Computed values

| Crystal | Space group | System | experiment | Method | Conduction band minimum below the vacuum level [eV] |
|---|---|---|---|---|---|
| (110) MgHfN₂ surface | I-42d | slab thickness = 5.1 Å | - | HSE06@PBE | 2.37 |
| tungstenite (tungsten disulphide) | P6₃/mmc | nanosheet, 1L | WS2 (R3m): electron affinity = 3.62 eV (film, 1 layer, inverse photoemission with UPS) | HSE06 hybrid DFT | 3.70 |
| (11-20) Mg₃SSeTe surface | P3m1 | slab thickness = 8.6 Å | - | DFT-LDA | 3.77 |
| (10-10) wurtzite cadmium(II) telluride surface | - | slab thickness = 16.1 Å | CdTe (zinc blende, F-43m): electron affinity = 4.3 eV | PBE0@PBE | 3.74 |
| (100) HfPtGe₂ surface | Pmn2₁ | slab thickness = 3.9 Å | - | GGA-PBEsol | 4.04 |
| Ta2O5 | Cmmm | (010) surface, 19.7 Å film | Ta2O5 (phase not stated): electron affinity = 3.3 eV | optB88-vdW | 4.83 |
| rhombohedral Bi2Se3 | R-3m | sheet, 1 layer | - | HSE06@PBE | 4.82 |
| ordered Bi₂Se₂.₅Te₀.₅ | C2/m | nanosheet, 1L | - | PBE+D3(BJ) | 4.92 |
| ordered W₀.₅Mo₀.₅S₂ | C2/m | nanosheet, 2-layer slab | - | PBE+D3(BJ) | 4.14 |
| AlBP2 | P3m1 | (11-20) surface, 3.5 Å film | - | HSE06@PBE | 4.10 |
| SnPbO2 | P4/nmm | sheet, 2 layers | - | r2SCAN meta-GGA | 3.57 |
| (100) ordered AgIn₀.₅Al₀.₅Se₂ surface | I-4 | slab thickness = 15.0 Å | - | GGA-PBEsol | 5.34 |
| (10-10) wurtzite carborundum surface | - | H-capped slab of thickness 10.7 Å | - | GGA-PBE | 2.19 |
| MgHgZnTe3 | P3m1 | (11-20) surface, 11.2 Å film | - | r2SCAN meta-GGA | 3.85 |
| bismuth selenide chloride (BiSeCl) | Pnma | (001) face, slab thickness = 7.5 Å | - | PBE+D4 | 4.09 |
| (0001) 4H-germanium surface | P6₃/mmc | H-capped slab of thickness 6.7 Å | - | rSCAN | 4.06 |